Compound; Symmetry; System; measured; Theory; Remark; Result
Be2HgCd2Te5; R3m, No. 160; -; -; HSE06 hybrid DFT; -; calculated E_gap 1.47 eV
PbCd2O4; C2/m, No. 12; -; -; r2SCAN meta-GGA; -; lowest optical phonon frequency at Γ (imaginary shown as negative) 56.54 1/cm
ZrTl2Br6; C2/m, No. 12; -; -; M05-2X; -; calculated E_gap 6.28 eV
MnRh2Al3; P4/mmm; -; -; HSE06 hybrid DFT; -; "D(E) averaged from about 0.2 eV below to about 0.2 eV above E_F 0.218 states/eV per atom; electron spin polarization in an energy window around E_F -29.09 %; maximum local spin moment 3.672 μB"
TlGaSSe; C2/m; +3% uniaxial strain along [100]; -; r2SCAN+rVV10; -; mean atomic volume 24.3 Å3/atom
KCsSeF6; P312, No. 149; -; -; PBEsol+D3(BJ); -; electron effective mass m* 2.76 m₀
ordered Ga0.5Al0.5As; C2/m, No. 12; -; -; HISS; -; calculated E_gap 1.01 eV
MoMgSe4; P2/c, No. 13; -; -; TM; -; calculated E_gap 0.00 eV
SnAg2MgS4; P-42m, No. 111; -; -; rVV10; -; "shear modulus (VRH average) 13.78 GPa; Young's modulus (Voigt–Reuss–Hill average) 38.10 GPa; elastic stiffness constant C11 63.23 GPa; elastic stiffness constant C12 49.26 GPa; elastic stiffness constant C13 48.42 GPa"
ordered Ge0.125Si0.875; Amm2, No. 38; -; -; HSE06 hybrid DFT; -; calculated E_gap 1.10 eV
Hg2CuTi-type CoTi2Ge; -; -; -; RPA@PBEsol; doubtful: it includes the strain energy of another functional's geometry; E_form -0.21 eV atom⁻¹
O3-NaCoO2; R-3m; +2% biaxial strain in the (0001) plane; unstrained NaCoO2 (R-3m): thermal conductivity 37 W/(m K) (in the basal plane, 300 K); PET-MAD-S 1.6+D3(BJ) (machine-learned potential); -; "κ_l,avg (300 K) 37.24 W/m·K; 300 K lattice thermal conductivity (LTC) transverse to the c axis 49.09 W/m·K; c-axis lattice thermal conductivity at 300 K 13.54 W/m·K; isotopically pure lattice thermal conductivity κ_pure at 300 K, averaged over x, y and z 37.26 W/m·K"